DFT results

According to SevenNet-0 (machine-learned potential), Li₂SeO₃ (Cc) has a mean atomic volume of 12.3 Å³ per atom.
According to WC, ordered Mg₀.₅Cd₀.₅O (P-4m2) has a bulk modulus of 108 GPa.
According to MACE-MPA-0 (machine-learned potential), AlInB2N4 (P3m1) (2 + 2 superlattice) has a mean atomic volume of 9.4 Å³ per atom.
According to rev-vdW-DF2, a two-dimensional structure of Ge₂SbBiSe₅ (remark: doubtful) has a VBM depth below vacuum of 5.55 eV.
At the PBE+D3(BJ) level, PtSeTe (P3m1) shows a mean atomic volume of 21.8 Å³ per atom.
At the MS2 level, a sheet of C (two layers, parallel, C over a hollow) (remark: doubtful) shows an electron work function of 4.07 eV.
According to PET-MAD-S 1.6 (machine-learned potential), MoB₂ (P6₃/mmc) has a bulk modulus of 249 GPa. In experiments on MoB2 (R-3m), the bulk modulus is 314 GPa (powder, synchrotron XRD in diamond anvil cell to 24.1 GPa).
According to rev-vdW-DF2, MgScAu₆ (P-6m2) (1/1 superlattice) has a theoretical band-gap energy of 0.00 eV.
According to GLLB-SC, Mg3Zn3SSe5 (Cm) (1 + 1 superlattice) has a theoretical band-gap energy of 2.97 eV.
At the MACE-MPA-0 (machine-learned potential) level, Hf₃CN (R32) shows a formation energy of -1.16 eV/atom.
According to r2SCAN, Ru₄Zn₂SnGe (P4/mmm) (1/1 superlattice) has a formation energy of -0.04 eV/atom.
According to PBEsol, a two-dimensional structure of PbCl₂ (bilayer, 0° twist, Cl atop Pb) has a CBM depth below vacuum of 4.34 eV.